DFT results

[MEAM (force field)] Mn3Fe4Co [P2/m, No. 10] (remark: without LO-TO splitting): highest zone-center phonon = 284 cm-1
[GW (G₀W₀@PBEsol)] LiScSn2O6 [R3, No. 146]: computed smallest direct gap = 4.342 eV
[r²SCAN+D3(BJ)] SnWS3Se [R3m, No. 160]: density of states within about 0.2 eV of the Fermi level = 0.069 states/eV per atom
[DFT-LDA] D019 Fe3Ge [P63/mmc, No. 194], magnetic ordering: 90° spiral: magnetic moment = 0.00 μB/atom [lab value: Fe3Ge (Ni3Sn type, P63/mmc): saturation moment per atom 1.43 μB]
[TM] InAg2SnBi [C2/m, No. 12]: density of states within about 0.2 eV of the Fermi level = 0.409 states/eV per atom
[DFT (PBEsol)] Cu2MnHfS4 [Fmm2]: formation energy = -0.74 eV/atom
[DFT (r2SCAN)] Re3Pt12Cu [P4/mmm], +3% shear strain between [001] and [100]: mean distance to the nearest neighbour = 2.710 Å, shortest distance from Pt to its first shell of neighbours = 2.680 Å, longest distance from Pt to its first shell of neighbours = 2.880 Å
[DFT-LDA] K2CO3 [P21/m, No. 11] (remark: doubtful: it includes the strain energy of another functional's geometry): formation energy = -2.01 eV/atom [lab value: K2CO3 (P21/c): formation enthalpy -1150 kJ/mol (298 K)]
[DFT (r2SCAN)] KYO2 [P63/mmc, No. 194], P = 10 GPa: shear modulus (Hill average) = 66.73 GPa, Young's modulus (Hill average) = 171.3 GPa, elastic constant C11 = 253.2 GPa, elastic constant C12 = 95.36 GPa, elastic constant C13 = 74.55 GPa
[SevenNet-l3i5 (machine-learned potential)] MnNi3Co [I4mm]: elastic constant C11 = 114.1 GPa, elastic constant C12 = 180.0 GPa, elastic constant C13 = 145.7 GPa, elastic constant C33 = 252.8 GPa, elastic constant C44 = 124.3 GPa
[PET-OMat-S (machine-learned potential)] Co2PtPd [Pmmm, No. 47]: shear modulus (Hill average) = 88.76 GPa, Young's modulus (Hill average) = 222.2 GPa, Poisson's ratio (Hill average) = 0.252, longitudinal speed of sound in a polycrystal = 4.532 km/s, transverse speed of sound in a polycrystal = 2.611 km/s, elastic Debye temperature = 363.7 K
[r²SCAN+D3(BJ)] ZrSn3S5Te3 [P3m1, No. 156]: volume = 26.3 Å³/atom
[PET-OMat-S (machine-learned potential)] Sc8Ru2LiZn [I4/mmm, No. 139]: lowest optical phonon at the zone centre (negative if imaginary) = 77.25 cm⁻¹
[HSEsol] CsKGe2As2 [P3m1, No. 156]: computed smallest direct gap = 0.627 eV, hole mass (harmonic mean over directions) = 0.261 m_e
[DFT (PBEsol)] V2MoSn [Ama2, No. 40], (010) in-plane biaxial strain of +1.5% (remark: doubtful: the average over energy may be far from the value at the Fermi level itself, and can even change the other way): density of states within about 0.2 eV of the Fermi level = 0.665 states/eV per atom
[hybrid DFT (HSE06)] La2Pd2AlInGa4 [Pmm2]: formation energy = -0.84 eV/atom
[rMS-RPBEl] TiCo4Ge3 [I4/mmm] (remark: doubtful: it includes the strain energy of another functional's geometry): formation energy = -0.35 eV/atom
[hybrid DFT (HSE06)] Au2Bi3 [P63/mmc]: density of states within about 0.2 eV of the Fermi level = 0.404 states/eV per atom, shear modulus (Hill average) = 5.28 GPa, Young's modulus (Hill average) = 15.48 GPa, elastic constant C11 = 84.22 GPa, elastic constant C12 = 78.24 GPa, elastic constant C13 = 62.76 GPa
[DFT-LDA] NiNbGe2 [P4/nmm], spins ferromagnetic: density of states within about 0.4 eV of the Fermi level = 0.606 states/eV per atom, largest spin moment on one atom = 0.000 μB
[DFT (PBEsol)] YNi2TaO6 [R3, No. 146]: lowest optical phonon at the zone centre (negative if imaginary) = 146.7 cm⁻¹
[r²SCAN+SOC] Pt8Li [I4/mmm, No. 139], at the lattice parameters of Pt8Cu: density of states within about 0.2 eV of the Fermi level = 0.955 states/eV per atom
[r²SCAN+SOC] Y3RuSn3Ge2 [P-62m]: formation energy = -0.68 eV/atom
[DFT (PBEsol)] NiAgAl4 [P3m1, No. 156]: formation energy = -0.17 eV/atom
[DFT (PBEsol)] Zr2Ta2NbCo [C2/m, No. 12]: volume = 18.1 Å³/atom
[DFT (PBEsol)] UAsSb [P4/nmm]: volume = 22.8 Å³/atom [lab value: volume 24.32 Å³/atom (diffraction)]
[DFT (r2SCAN)] Sb2SO6 [Ccce]: electron effective mass = 0.63 m_e
[hybrid DFT (HSE06)] LiY2RuO6 [P21/c], on the lattice of LiLa2RuO6: computed band gap = 2.44 eV
[PBEsol+DMFT] Mn2FeGaN [P4/mmm]: largest lasting moment of a d shell in the paramagnet = 2.903 μB, largest instantaneous moment of a d shell = 3.244 μB
[hybrid DFT (HSE06)] Sr2CN2H2 [P-3m1, No. 164]: electron effective mass = 0.83 m_e
[MACE-MPA-0 (machine-learned potential)] Sr2CuSb2O8 [C2/m, No. 12]: volume = 17.8 Å³/atom
[PET-MAD-S 1.6 (machine-learned potential)] Sc2InAuSe4 [P2/m] (remark: without LO-TO splitting): highest zone-center phonon = 291 cm-1
[DFT (r2SCAN)] YNi7Al4 [Pm, No. 6]: density = 6.443 g/cm³, mean distance to the nearest neighbour = 2.407 Å, lattice constant a = 4.916 Å, lattice constant b = 3.840 Å, lattice constant c = 8.410 Å, β of the conventional cell = 99.41 °